Calculated properties

1. NiAs-type SnAu, -1% uniaxial strain along [0001]: PET-MAD-S 1.6 (machine-learned potential) (remark: without LO-TO splitting) highest zone-center phonon frequency 167 cm-1
2. Mg2Pb4Se5Te (P3m1): r²SCAN (remark: without LO-TO splitting) highest zone-center phonon frequency 280 cm-1
3. scandium indium aluminum nitride (Sc2In2AlN5) (R3m), at 4 GPa: GGA-PBEsol (remark: without LO-TO splitting) highest zone-center phonon frequency 671 cm-1
4. layered NbLiO2, -2% biaxial strain in the (10-10) plane: PET-OMat-S+D3(BJ) (machine-learned potential) (remark: without LO-TO splitting) highest zone-center phonon frequency 718 cm-1
5. hafnium platinum silicide (HfPtSi) (Pnma): r²SCAN (remark: without LO-TO splitting) highest zone-center phonon frequency 398 cm-1
6. Pb2SnSSe2 (P-3m1): MACE-MPA-0 (machine-learned potential) (remark: without LO-TO splitting) highest zone-center phonon frequency 205 cm-1
7. cubic PbTiO3 (Pm-3m): DFT-LDA (remark: without LO-TO splitting) highest zone-center phonon frequency 509 cm-1; vs observed: PbTiO3 (tetragonal perovskite, P4mm): highest zone-centre phonon = 626.8 cm⁻¹ (ceramic, 300 K, unpolarised Raman)
8. indium sulfide (In2S3) (R-3c), at 4 GPa: PET-MAD-S 1.6 (machine-learned potential) (remark: without LO-TO splitting) highest zone-center phonon frequency 374 cm-1; vs observed: In2S3 (tetragonal defect spinel, I41/amd) at ambient pressure: highest zone-centre phonon = 367 cm⁻¹ (Raman scattering)
9. Al2Ti4O11 (P-1): SevenNet-l3i5+D3(BJ) (machine-learned potential) (remark: without LO-TO splitting) highest zone-center phonon frequency 966 cm-1
10. ordered PbS0.8Te0.2 (R-3m), +2% biaxial strain in the (11-20) plane, other dimensions held: GGA-PBEsol (remark: without LO-TO splitting) highest zone-center phonon frequency 217 cm-1
11. vanadium platinum nitride (V3PtN) (Pm-3m): HSE12s (remark: without LO-TO splitting) highest zone-center phonon frequency 756 cm-1
12. hafnium tin oxide (HfSnO4) (Cmmm): GGA-PBEsol (remark: without LO-TO splitting) highest zone-center phonon frequency 762 cm-1